DFT results

[HSE] ordered Cd0.75Hg0.25SbAs in R3m: calculated band gap = 0.00 eV
[optB88-vdW] La2AuGe in Amm2, on the lattice of La2RhGe: calculated band gap = 0.00 eV
[rVV10] epsilon-InSe in P-6m2, +1% uniaxial strain along [11-20]: calculated band gap = 0.00 eV; vs observed: unstrained InSe (P-6m2): band gap 1.31 eV (4 K, near-band-edge photoluminescence peak)
[HSEsol] L12 Ni3In: calculated band gap = 0.00 eV; vs observed: Ni3In (P63/mmc): band gap 0 eV (a metal, no gap)
[MN12-SX] Be in P63/mmc: calculated band gap = 0.00 eV; vs observed: band gap 0 eV (a metal, no gap)
[HSE] Pb3CdSSe3 in Imm2, +0.5% biaxial strain in the (001) plane: calculated band gap = 1.37 eV
[r²SCAN] Ag3Si in Cmmm: calculated band gap = 0.00 eV
[optPBE-vdW] ZnAt2 in C2/c: calculated band gap = 1.96 eV
[GGA-PBEsol] 2H-CuAlO2 in P63/mmc, +1.6% biaxial strain in the (10-10) plane, other dimensions held: calculated band gap = 1.73 eV
[TASK] MgCd2Se3 in Cc: calculated band gap = 2.82 eV
[LAK] BaRu2C2 in I4/mmm: calculated band gap = 0.00 eV
[HSE03] MoP in P-6m2, -3% biaxial strain in the (11-20) plane: calculated band gap = 0.00 eV; vs observed: unstrained MoP (P-6m2): band gap 0 eV (a metal, no gap)
[evGW0@PBEsol] K2CuIrH6 in P-3m1, +0.5% biaxial strain in the (0001) plane: calculated band gap = 3.73 eV
[MGGAC] CaInF6 in Fm-3m: calculated band gap = 0.00 eV
[HSE] ordered Hg0.25Zn0.75S0.75Se0.25 in R3m: calculated band gap = 2.09 eV
[HSE] FrNa2AsSe4 in I-42m: calculated band gap = 2.37 eV